Formula & Space group & System & Method & Result & experimental value \\
\hline
Eu3B2O6 & C2/c & Mössbauer hyperfine parameters of 151Eu & DFT (r2SCAN) & mean isomer shift against EuF3 -12.5 mm/s & - \\
CaAg2Sn2 & I4/mmm & - & DFT (r2SCAN) & mean Bader charge (Ca) 1.44 e; mean Bader charge (Ag) -0.35 e; mean Bader charge (Sn) -0.37 e & - \\
Au2ZnBi & P21/m & - & DFT (r2SCAN) & resistivity times mean free path along worst axis 14.0 ×10⁻¹⁶ Ω m² & - \\
In5Mg2Sc & I4/mmm & - & DFT (r2SCAN) & mean Bader basin volume (Sc) 13.6 Å³; mean Bader basin volume (Mg) 8.9 Å³; mean Bader basin volume (In) 31.0 Å³ & - \\
Sn4Au2Y3 & C2/m & - & DFT (r2SCAN) & nearest neighbours (Au–Sn) 2.68 Å; nearest neighbours (Y–Au) 3.00 Å; nearest neighbours (Y–Sn) 3.13 Å & - \\
FeAsP & Pmn2_1 & - & DFT (r2SCAN) & mean Bader charge (Fe) 0.33 e; mean Bader charge (As) -0.10 e; mean Bader charge (P) -0.23 e & - \\
Fe3Mn3Te2O16 & P1 & - & r²SCAN+U shifted to the HSE06 gap & refractive index at 589 nm (at 6° from c) 2.23; refractive index at 589 nm (along a) 2.37; refractive index at 589 nm (nearly perpendicular to the ac plane) 2.40 & - \\
Ti5ZrN6 & C2/m & - & DFT (r2SCAN) & elastic constant (C46) 27.7 GPa & - \\
TlBi2Cl7 & P-1 & - & r²SCAN+rVV10 & electrons per atom (filled shells, Cl 3p) 5.4; band centre from the valence band top (filled shells, Cl 3p) -1.65 eV & - \\
LaNiCuZn & R3m & - & DFT (r2SCAN) & volume 18.6 Å³ per atom & - \\
MgNiCo3O8 & R-3m & - & r²SCAN+U shifted to the HSE06 gap & refractive index at long wavelengths 2.56; electronic permittivity 6.56; refractive index at 589 nm 2.90; birefringence at long wavelengths 0.358; birefringence at 589 nm 0.485; onset of direct absorption at 1 per μm 2.45 eV & - \\
Ti6Si2B & P-62m & - & DFT (r2SCAN) & shear modulus 112 GPa; Young's modulus 271 GPa; Poisson ratio 0.21; density 4.48 g/cm³; hydrostatic bulk modulus 157 GPa; universal anisotropy index 0.16 & - \\
HfAg4Te4 & I-42m & - & r²SCAN+rVV10 shifted to the HSE06 gap & calculated onset above band gap 0.22 eV; onset of direct absorption at 10 per μm 2.84 eV; direct absorption at 589 nm 0.00 per μm; efficiency of an ideal solar cell 0.5 μm thick by direct absorption 10.5 % & - \\
Mn3Er2Si5 & P4/mnc & - & DFT (r2SCAN) & colour CIELAB (L*) 75; colour CIELAB (a*) 0.00; colour CIELAB (b*) 1; colour CIELAB (C*) 1 & - \\
C4H6FN3Zn & I-42d & - & r²SCAN+rVV10 & gap slope with pressure -99.1 meV/GPa; calculated gap slope with log volume 3.86 eV; calculated least direct gap slope with log volume 3.89 eV; hydrostatic bulk modulus 38.9 GPa & - \\
TaO2 (tantalum dioxide) & Pbca & - & hybrid DFT (HSE06) & calculated least direct gap 0.48 eV; calculated band gap with spin-orbit coupling 0.42 eV; calculated least direct gap with spin-orbit coupling 0.42 eV & TaO2 (P42/mnm): band gap 0.3 eV (film, spectroscopic ellipsometry) \\
Al5AgSc6 & Cmmm & - & DFT (r2SCAN) & interband ε2 (0.5 eV) 20; interband ε2 (0.75 eV) 16; interband ε2 (1 eV) 19; interband ε2 (1.25 eV) 27; interband ε2 (1.5 eV) 31; interband ε2 (2 eV) 24 & - \\
Bi3Sn3La2 & Pmmm & - & r²SCAN+rVV10 & field gradient Vzz (La) -2.55 ×10²¹ V/m²; field gradient's asymmetry (La) 0.47; quadrupole coupling size (La) 12.7 MHz; highest NQR line (La) 2.66 MHz & - \\
TiIn2KCl6 & P-1 & - & r²SCAN+U+rVV10 & energy above hull 14 meV/atom; density 3.09 g/cm³ & - \\
Mg3Ni5O8 & R-3m & - & r²SCAN+U & electron mass (in the ab plane) 1.7 m_e; electron mass (along c) 1.5 m_e & - \\
Al9Cu2Y3 & Immm & - & DFT (r2SCAN) & mean interband ε2 from 800 to 2500 nm 43 & - \\
Al2Pd2Co & Cmmm & - & DFT (r2SCAN) & resistivity times mean free path along worst axis 31.8 ×10⁻¹⁶ Ω m² & - \\
Na2ZrGeTe4 & P2/m & - & r²SCAN+rVV10 shifted to the HSE06 gap & refractive index at 589 nm (at 3° from a) 2.16; refractive index at 589 nm (along b) 3.05; refractive index at 589 nm (nearly perpendicular to the ab plane) 3.34 & - \\
Tl2Pd4EuCa & P-6m2 & - & DFT (r2SCAN) & permittivity at 633 nm (ε1) -5.9; permittivity at 633 nm (ε2) 9.7 & - \\
Pt2GaSe3 & P-3m1 & - & r²SCAN+rVV10 & resistivity times mean free path along worst axis 47.2 ×10⁻¹⁶ Ω m² & - \\
IrRuBaSi2 & I-4m2 & Mössbauer hyperfine parameters of 99Ru & DFT (r2SCAN) & isomer shift against Ru metal (Ru) -0.39 mm/s; quadrupole coupling (Ru) 0.32 mm/s; field gradient Vzz (Ru) 4.08 ×10²¹ V/m²; field gradient's asymmetry (Ru) 0.00 & - \\
KF3 & P2_12_12_1 & - & hybrid DFT (HSE06) & calculated least direct gap 4.36 eV; calculated band gap with spin-orbit coupling 4.36 eV & - \\
HoPaSe4 & C2/m & - & r²SCAN+rVV10 shifted to the HSE06 gap & refractive index at long wavelengths 2.59; electronic permittivity 6.70; refractive index at 589 nm 2.91; birefringence at long wavelengths 0.363; birefringence at 589 nm 0.556; onset of direct absorption at 1 per μm 2.24 eV & - \\
Hf2ZnAl5 & Pbam & - & DFT (r2SCAN) & mean interband ε2 from 800 to 2500 nm 30 & - \\
AlMnLiF6 & P-31c & - & r²SCAN+U & electron mass (in the ab plane) 0.60 m_e; electron mass (along c) 0.65 m_e & - \\
RhCoP & P4/nmm & - & DFT (r2SCAN) & colour CIELAB (L*) 75; colour CIELAB (a*) -2; colour CIELAB (b*) 1; colour CIELAB (C*) 3 & - \\
La2Si3O9 & C2/m & - & DFT (r2SCAN) & elastic constant (C46) 11.8 GPa & - \\